DFT results

Task: estimate the DFT (r2SCAN) result for orthorhombic cuprous chromite (space group #63) (+1.5% [100] uniaxial strain).
Answer: highest zone-center phonon frequency of the computed cell 740.9 1/cm, highest spin moment of any atom 2.559 Bohr magnetons, elastic strain energy 1.661 meV atom⁻¹ and tension-positive uniaxial stress 3.268 GPa
Measurements on unstrained CuCrO2 (R-3m) find an ordered moment of 2.8 μB (single crystal, for Cr, 5 K, neutron diffraction).

Q: What does DFT (r2SCAN) give for HfGa7 (space group Fm-3m)?
A: The length of lattice vector a is 8.225 Å, the crystal density is 7.957 g/cm3 and the average nearest-neighbor distance is 2.908 Å.

Q: What does DFT (r2SCAN) give for tetragonal ordered AlP0.8As0.2 (space group #119) (P = 2 GPa)?
A: The lowest zone-center optical phonon frequency (negative if imaginary) is 93.62 1/cm, the Tr(κL)/3 at 300 K is 55.32 W m-1 K-1, the lattice thermal conductivity perpendicular to the c axis at 300 K is 65.44 W m-1 K-1 and the κl,avg (300 K, no isotope scattering) is 55.32 W m-1 K-1.

Task: estimate the DFT (PBEsol) result for cubic SrLaAgCu (space group #216).
Answer: lowest zone-center optical phonon frequency (negative if imaginary) 60.61 1/cm, λe-ph 0.418 and mean free path of electrons at 300 K 5.188 nm